First-principles data

When an isolated sheet of ZrSHCl in No. 160 (2 layers) is calculated with r2SCAN+D3(BJ), the reciprocal of the direction-averaged inverse hole effective mass is 0.616 m_e.
When substitutional Ta on the vanadium site in calcium vanadium oxide CaV2O5 in No. 59 (1 in 8) is calculated with DSH (remark: doubtful: the moment doesn't fit the electron count, so bands are partly filled on this k-mesh), the computed maximum gap around the Fermi energy is 3.362 eV, the computed energy gap between occupied and unoccupied states is 0.000 eV, the net spin magnetisation per cell is 1 μ_B and the maximum local spin moment is 1.081 μ_B.
When the indium gallium aluminum oxide In2GaAlO6 in No. 148 is calculated with HSE06, the m_e* is 0.27 m_e.
When substitutional Zn on the Cu site in ZrRh2Cu intermetallic in No. 123 (1 in 8) is calculated with HSE06, the substitutional energy is -1.06 eV.
We ran PBEsol on La6Ni6Au6Sn11Sb in Cmm2 and found that its electronic DOS in a window of about ±0.4 eV centered on the Fermi energy is 0.411 states/eV per atom.
When the (010) surface of CoRhAs2 in P21/m (7.0 Å film) is calculated with r2SCAN+rVV10, the work function Φ is 5.30 eV.
We ran HSE06 on GeO2 in Pnma and found that its mean atomic volume is 12.9 Å3/atom. As measured, GeO2 (P42/mnm) has a volume of 9.26 Å³/atom (diffraction).
We ran PBEsol on a neutral Cu self-interstitial in barium copper arsenide BaCuAs in No. 194 (24-atom cell) and found that its electronic DOS in a window of about ±0.4 eV centered on the Fermi energy is 0.294 states/eV per atom.